INbP (P-6m2), (0001) in-plane biaxial strain of +1% by PBE+D3(BJ) => lattice constant a 3.582 Å, lattice constant c 11.73 Å, density 6.391 g/cm³, mean distance to the nearest neighbour 2.657 Å, shortest distance from Nb to its first shell of neighbours 2.492 Å, longest distance from Nb to its first shell of neighbours 2.821 Å
As2O7Zn2 (C2/m) by r2SCAN meta-GGA => lattice constant a 6.651 Å, lattice constant b 8.482 Å, lattice constant c 4.807 Å, density 4.963 g/cm³, mean distance to the nearest neighbour 1.750 Å, β of the conventional cell 104.3 °
O8ScTa2Y (P2), (001) in-plane biaxial strain of +0.8% by DFT (PBEsol) => lattice constant a 5.001 Å, lattice constant b 5.696 Å, lattice constant c 5.146 Å, density 7.077 g/cm³, mean distance to the nearest neighbour 1.968 Å, shortest distance from Ta to its first shell of neighbours 1.894 Å
ordered Sc0.5In0.5N (P3m1) by DFT (PBE) => lattice constant a 3.565 Å, lattice constant c 5.558 Å, density 5.097 g/cm³, mean distance to the nearest neighbour 2.131 Å
Ba2CuFe2P4 (Ibam) by DFT (PBE) => lattice constant a 11.55 Å, lattice constant b 12.06 Å, lattice constant c 5.492 Å
C2SiZr (P63mc) by DFT (PBE) => lattice constant a 3.314 Å, lattice constant c 11.29 Å, density 4.434 g/cm³, mean distance to the nearest neighbour 1.984 Å
NbO6Sr2Zr (P4/mmm), under 2 GPa pressure by DFT (PBEsol) => lattice constant a 4.059 Å, lattice constant c 8.134 Å, density 5.644 g/cm³, mean distance to the nearest neighbour 2.185 Å, mean distance from the Zr site to its 6 nearest neighbours 2.045 Å
ordered CdSn0.5Ge0.5O3 (R3), (0001) in-plane biaxial strain of +0.5% by DFT (PBE) => lattice constant a 5.511 Å, lattice constant c 13.61 Å, density 7.127 g/cm³, mean distance to the nearest neighbour 2.018 Å, shortest distance from Ge to its first shell of neighbours 1.929 Å, longest distance from Ge to its first shell of neighbours 1.973 Å
ordered In0.75Al0.25Sb (Pmm2), (100) in-plane biaxial strain of +0.75% by DFT (PBEsol) => lattice constant a 4.512 Å, lattice constant b 9.137 Å, lattice constant c 6.434 Å, density 5.375 g/cm³, mean distance to the nearest neighbour 2.746 Å, shortest distance from In to its first shell of neighbours 2.804 Å
ZrWMo2N4 (P-3m1), -1.2% biaxial strain in the (0001) plane by DFT (PBE) => lattice constant a 2.871 Å, lattice constant c 11.68 Å, density 10.42 g/cm³, mean distance to the nearest neighbour 2.176 Å, shortest distance from Mo to its first shell of neighbours 2.147 Å, longest distance from Mo to its first shell of neighbours 2.216 Å
C5Ta3VW (Imm2), (001) in-plane biaxial strain of +1% by DFT (PBEsol) => lattice constant a 3.120 Å, lattice constant b 4.416 Å, lattice constant c 15.36 Å, density 13.14 g/cm³, mean distance to the nearest neighbour 2.177 Å, shortest distance from C to its first shell of neighbours 2.148 Å
Cd2PbTe3 (Imm2) by DFT (PBEsol) => lattice constant a 4.631 Å, lattice constant b 14.52 Å, lattice constant c 6.724 Å, density 5.986 g/cm³, mean distance to the nearest neighbour 2.847 Å
2H-MoTe2, (0001) in-plane biaxial strain of +3% by rev-vdW-DF2 => lattice constant a 3.640 Å, lattice constant c 13.85 Å, density 7.339 g/cm³, mean distance to the nearest neighbour 2.753 Å, shortest distance from Mo to its first shell of neighbours 2.753 Å, longest distance from Mo to its first shell of neighbours 2.753 Å [experiment: unstrained MoTe2 (2H hexagonal, P63/mmc): a = 3.519, c = 13.963 Å (powder, 300 K, X-ray pair distribution function refinement); unstrained MoTe2 (hexagonal, P63/mmc): density 7.7 g/cm³ (298 K)]
Ba2O6SnTi (P4/mmm), (001) in-plane biaxial strain of -1.5% by DFT (PBE) => lattice constant a 5.716 Å, lattice constant c 4.171 Å, density 6.546 g/cm³, mean distance to the nearest neighbour 2.179 Å, shortest distance from Sn to its first shell of neighbours 2.077 Å, longest distance from Sn to its first shell of neighbours 2.086 Å
Ba2NbO6Sc (P4/mmm), +2% axial strain in the [110] direction by r2SCAN meta-GGA => lattice constant a 4.147 Å, lattice constant c 8.268 Å, density 5.939 g/cm³, mean distance to the nearest neighbour 2.180 Å, shortest distance from Sc to its first shell of neighbours 2.074 Å, longest distance from Sc to its first shell of neighbours 2.201 Å
ordered Cd0.5Hg0.5ZrS3 (R32), (0001) in-plane biaxial strain of -0.8% by DFT (PBEsol) => lattice constant a 6.554 Å, lattice constant c 17.70 Å, density 5.205 g/cm³, mean distance to the nearest neighbour 2.476 Å, shortest distance from Cd to its first shell of neighbours 2.462 Å, longest distance from Cd to its first shell of neighbours 2.462 Å
Pd3Sn (P-6m2), (0001) in-plane biaxial strain of -1.2% by DFT-LDA => lattice constant a 2.968 Å, lattice constant c 8.393 Å, density 11.36 g/cm³, mean distance to the nearest neighbour 2.692 Å, shortest distance from Pd to its first shell of neighbours 2.676 Å, longest distance from Pd to its first shell of neighbours 2.968 Å
Mo2ReS6 (P3m1), (0001) in-plane biaxial strain of +3% by PBE+D3(BJ) => lattice constant a 3.253 Å, lattice constant c 17.48 Å, density 5.912 g/cm³, mean distance to the nearest neighbour 2.409 Å, shortest distance from Re to its first shell of neighbours 2.386 Å, longest distance from Re to its first shell of neighbours 2.388 Å
CaCuP (P63/mmc), (0001) in-plane biaxial strain of +1% by r2SCAN meta-GGA => lattice constant a 4.054 Å, lattice constant c 7.845 Å, density 4.003 g/cm³, mean distance to the nearest neighbour 2.578 Å, shortest distance from Ca to its first shell of neighbours 3.054 Å, longest distance from Ca to its first shell of neighbours 3.054 Å [experiment: unstrained CaCuP (P63/mmc): a = 4.055 Å (X-ray diffraction)]
C2CrTi (R-3m), (11-20) in-plane biaxial strain of +1.6% by DFT (PBEsol) => lattice constant a 2.958 Å, lattice constant c 14.65 Å, density 5.631 g/cm³, mean distance to the nearest neighbour 2.063 Å, shortest distance from C to its first shell of neighbours 2.043 Å, longest distance from C to its first shell of neighbours 2.144 Å
2H-AlAuO2, (0001) in-plane biaxial strain of -1% by DFT (PBEsol) => lattice constant a 2.877 Å, density 9.617 g/cm³, mean distance to the nearest neighbour 1.969 Å, shortest distance from Al to its first shell of neighbours 1.917 Å, longest distance from Al to its first shell of neighbours 1.917 Å, strain normal to the (0001) plane 0.418 %
N3NbZr2 (P-3m1), (0001) in-plane biaxial strain of -1% by DFT (PBEsol) => lattice constant a 3.151 Å, lattice constant c 7.827 Å, density 7.829 g/cm³, mean distance to the nearest neighbour 2.230 Å, shortest distance from Nb to its first shell of neighbours 2.207 Å, longest distance from Nb to its first shell of neighbours 2.207 Å
CaZrBi2 (R-3m) by DFT (PBE) => lattice constant a 4.302 Å, lattice constant c 22.65 Å, density 7.537 g/cm³, mean distance to the nearest neighbour 3.075 Å
ordered Sn0.25Ge0.25Si0.5O2 (Cmm2) by r2SCAN meta-GGA => lattice constant a 6.123 Å, lattice constant b 6.266 Å, lattice constant c 5.755 Å, density 5.647 g/cm³, mean distance to the nearest neighbour 1.814 Å, shortest distance from O to its first shell of neighbours 1.767 Å